half-Heusler yttrium platinum antimonide / the relaxation of a second structure type (r2SCAN) / calculated Kohn–Sham gap of the PbFCl-type polymorph relative to the original structure -0.46 eV / volume change on transformation to the PbFCl-type structure -4.7 %
Re2Co3Al in Cmmm, treated as non-magnetic / r2SCAN / volume 12.2 A^3/atom
Ni2PtAl3 in P4/mmm / r2SCAN+DMFT at 600 K with a fixed double counting, paramagnetic / calculated paramagnetic-phase band gap from dynamical mean-field theory 0.0 eV / effective mass enhancement from dynamical mean-field theory 1.10 / largest long-lived local moment along one axis in paramagnetic DMFT 0.00 μ_B
quaternary Heusler VFeCoSi / r2SCAN / ΔHf -0.41 eV per atom
lithium disilicate in Ccc2 / r2SCAN+rVV10 / bulk modulus B 85 GPa
Mg2VO3 in P-3m1 / r2SCAN+DMFT at 600 K, paramagnetic / largest single-axis instantaneous local moment from dynamical mean-field theory 2.96 μ_B / largest long-lived local moment along one axis in paramagnetic DMFT 2.88 μ_B / PM-phase electronic gap within DMFT 3.29 eV
LiMnFeO4 in Imma, (1 1 0) surface plane / r2SCAN+U / ionisation energy 5.81 eV
Sn3S4 in C2/m / r2SCAN+rVV10 / D_calc 4.34 g/cm^3 / energy above the lowest-energy combination of other phases 52 meV/atom / atomisation energy per atom 3.71 eV per atom
YSb3 in P6_3/mmc, treated as non-magnetic / r2SCAN / D_calc 6.93 g/cm^3 / atomisation energy per atom 3.36 eV per atom / density of states at the Fermi level 0.516 per eV per atom
CsLuCdTe3 in Cmcm / an optimally tuned hybrid (PBE-based) / tuned percentage of short-range HF exchange 38.5 % / Wannier spread Ω of the orbital used for tuning 3.16 Å²
Ba2WO5 in P1 / HSE06 / calculated E_gap 4.40 eV; vs experimental value: Ba2WO5 (Pnma): band gap = 3.9 eV (powder, UV-vis diffuse reflectance)
Mn3Al2B2 in Cmmm, (1 5 1) surface plane / r2SCAN / specific surface energy 2.06 J/m^2